monoclinic PdLi2NaF8 in P2/m by r2SCAN → density of states effective mass for electrons 8.2 m₀, CB effective density of states at 300 K 5.9e+20 cm⁻³, energy offset of the next same-spin conduction band 1.18 eV, opposite-spin CB edge relative to the overall CB minimum 1.27 eV, m_h* 6.2 m₀, hole DOS mass m_dh 8.2 m₀
C15 Laves phase Pd2Ba by r2SCAN → unscreened free-electron (Drude) plasma energy 2.00 eV, energy of the lowest plasmon mode 8.06 eV, onset of interband transitions 0.31 eV, α_s (opaque sample) 51 %, daylight transmittance of a 10 nm film 23 %, mean ε2 over 800–2500 nm (interband only, no Drude term) 17
Sc2FePt in P4/mmm by r2SCAN → electron occupation of the 3d subshell per scandium atom 1.9, centroid of the occupied Sc 3d PDOS (E_F = 0) -2.12 eV, electron occupation of the 3d subshell per iron atom 6.8, centroid of the occupied Fe 3d PDOS (E_F = 0) -2.09 eV, electron occupation of the 5d subshell per platinum atom 9.0, centroid of the occupied Pt 5d PDOS (E_F = 0) -3.79 eV
orthorhombic Ag3Br2F in Cmc21 by r2SCAN → formation energy per atom -0.68 eV per atom
monoclinic Cd2BaCs2O4 in C2/m by r2SCAN+SOC → valence-band spin splitting 0.00 meV, spin-splitting parameter α of the valence band 0.00 eV Å, SOC-induced conduction-band spin splitting 0.00 meV, coefficient α of the linear-in-k spin splitting in the conduction band 0.00 eV Å
LaAg3Ga in Cmcm by r2SCAN → electron occupation of the 5d subshell per lanthanum atom 2.1, centroid of the occupied La 5d PDOS (E_F = 0) -2.18 eV, electron occupation of the 4f subshell per lanthanum atom 0.1, centroid of the occupied La 4f PDOS (E_F = 0) -1.71 eV, electron occupation of the 4d subshell per silver atom 9.8, centroid of the occupied Ag 4d PDOS (E_F = 0) -5.03 eV
hexagonal In3CuSc8 in P63mc by r2SCAN → bulk modulus 72 GPa
cubic TaYSr2O6 in Fm-3m by HSE06 → computed smallest valence-to-conduction band separation at the same k-point 5.05 eV, computed E_g^SOC 4.97 eV, computed minimum vertical band gap in the presence of SOC 4.97 eV; vs experimental value: TaYSr2O6 (P21/c): band gap = 4.7 eV (powder, diffuse reflectance)